| crystal | symmetry | system | functional | V/N [Å³ per atom] | observed |
|---|---|---|---|---|---|
| epsilon-Ag2V4O11 | C2/m | - | r²SCAN | 12 | volume 12.13 Å³/atom (diffraction) |
| Sc6SiS4 | Cmcm | - | r2SCAN+rVV10 | 18 | - |
| Ba6Sm2CoAl3O15 | Cc | - | r²SCAN | 15 | - |
| Mg2NbN3 | C2/c | - | HSE | 12 | - |
| Ba4SrZr5O15 | R-3m | - | r²SCAN | 15 | - |
| Cs2O2 | Immm | spin polarization neglected | r2SCAN+U | 26 | Cs2O2 (Immm): volume 26.11 Å³/atom (diffraction) |
| rutile-type IrO2 | - | - | r2SCAN+rVV10 | 11 | volume 10.68 Å³/atom (diffraction) |
| Ti2GeN | P6_3/mmc | - | GGA-PBEsol | 12 | - |
| Th2Ir2Si | C2/c | - | r²SCAN | 21 | - |
| columbite-type NiNb2O6 | - | - | r2SCAN+U | 11 | volume 11.16 Å³/atom (diffraction) |
| BiGa24Al7N32 | P1 | - | r2SCANh | 11 | - |
| Ba2YAlTe5 | Cmc2_1 | - | r2SCAN+rVV10 | 35 | - |